Computed values

zinc blende cadmium monosulfide (F-43m) was studied in PBEsol+D3(BJ) (remark: without LO-TO splitting), where its ω_max(Γ) equals 246 cm⁻¹. In the lab, CdS (F-43m) shows a highest zone-centre phonon of 246 cm⁻¹ (film, 4.1 nm, 100 K, in situ resonant Raman).
Within r2SCAN meta-GGA, L12 Co3Ti (ε_biax = -1.2% in the (111) plane) (remark: doubtful; without LO-TO splitting) is found to have an ω_max(Γ) of 314 cm⁻¹.
Ga4AlN2As3 (R3m) (-0.5% biaxial strain in the (0001) plane) was studied in DFT (PBEsol) (remark: without LO-TO splitting), where its ω_max(Γ) equals 676 cm⁻¹.
Within PET-OMAD-S (machine-learned potential), CoIrNb (P6_3/mmc) (under 12 GPa pressure) (remark: without LO-TO splitting) is found to have an ω_max(Γ) of 276 cm⁻¹.